{"compound": "α-osmium tetraphosphide", "system": "neutral lithium in an interstitial position, 30-atom cell, P-rich", "method": "optB86b-vdW", "remark": "doubtful: it includes the strain energy of another functional's geometry", "formation energy [eV]": 1.22}
{"compound": "rhombohedral β-CuCNS", "system": "tellurium at the nitrogen position, 1 in 13", "method": "DFT (PBEsol)", "calculated widest gap near the Fermi level [eV]": 1.135, "experiment": "undoped CuCNS (beta, hexagonal (rhombohedral), R3m): band gap = 3.6 eV (powder, UV-visible absorption)"}
{"compound": "Sc2Al3Ge2", "system": "thin film exposing the (100) face, about 10 Å thick (on the ordered crystal's own axes), with Mg for the outermost Al", "method": "mBEEF", "work function [eV]": 3.51}
{"compound": "ZnC", "space_group": "P-3m1", "system": "neutral C vacancy, 36-atom cell, C-rich", "method": "HSE06+D3(BJ)", "remark": "doubtful: it includes the strain energy of another functional's geometry", "formation energy [eV]": 6.88}
{"compound": "Hg6SSe5", "space_group": "#8", "system": "neutral selenium self-interstitial, 24-atom cell, from the pure elements", "method": "HSE06 hybrid DFT", "remark": "doubtful: it includes the strain energy of another functional's geometry", "formation energy [eV]": 1.33}
{"compound": "ordered Ga0.5Al0.5As", "space_group": "#1", "system": "tellurium at the arsenic position (site 1 of 6), 1 in 12", "method": "AM05", "remark": "doubtful: it includes the strain energy of another functional's geometry", "substitution energy [eV]": 1.02}
{"compound": "Cr3C", "space_group": "Pnma", "system": "(001) surface, 11.2 Å film", "method": "r2SCAN+rVV10", "density of states within about 0.2 eV of the Fermi level [states/eV per atom]": 0.721}
{"compound": "WAlN2", "space_group": "#156", "system": "neutral tungsten on the aluminum site (site 1 of 2), 32-atom cell, from the pure elements", "method": "MS-PBEl", "remark": "doubtful: it includes the strain energy of another functional's geometry", "formation energy [eV]": 2.92}